DFT results

[r2SCAN+rVV10] In3O4F (space group C2/m): calculated energy band gap = 1.5 eV
[HSE06] tetragonal CuCd₂InSe₄ (space group I4̄2m): calculated direct band gap = 1.04 eV; vs experiment: CuCd2InSe4 (alloy, F-43m): band gap 1.05 eV
[r2SCAN+rVV10] HgBO2 (space group P21/c): heat of formation = -1.7 eV/atom
[r2SCAN+rVV10] tetragonal Rb₃Mn₂Cl₇ (space group I4/mmm): cell volume per atom = 27 Å^3/atom; vs experiment: volume 27.78 Å³/atom (diffraction)